* Ca2AlTaO6 in P21/c: r²SCAN bulk modulus 192 GPa
* SnScSr in No. 129: r²SCAN bulk modulus 42 GPa
* Bi2Sn2Hg in No. 12: r²SCAN+rVV10 bulk modulus 48 GPa
* KFe(SO4)2 in C2/m: r²SCAN+U bulk modulus 38 GPa
* r-BS in R-3m: r²SCAN+rVV10 bulk modulus 60 GPa [expt.: bulk modulus = 42.2 GPa (rhombohedral r-BS, powder, 300 K, synchrotron X-ray diffraction in diamond anvil cell)]
* C4H10ClNO3 in No. 4: r²SCAN+rVV10 bulk modulus 16 GPa
* MnMo3B3 in No. 63: r²SCAN bulk modulus 284 GPa
* Th3PN3 in No. 148: r²SCAN bulk modulus 108 GPa
* Al2AgV in No. 123: r²SCAN bulk modulus 120 GPa
* CaSrF4 in No. 166: r²SCAN bulk modulus 81 GPa
* Gd2Si2O7 (gadolinium pyrosilicate) in No. 14: r²SCAN bulk modulus 138 GPa
* VNbMg2O6 in No. 146: r²SCAN+U bulk modulus 184 GPa
* Pt9Pd2Sb in No. 123: r²SCAN bulk modulus 234 GPa
* Ni5CrP in No. 123: r²SCAN bulk modulus 199 GPa
* tetragonal yttrium disilicide: r²SCAN bulk modulus 92 GPa
* Al2PdY in No. 63: r²SCAN bulk modulus 95 GPa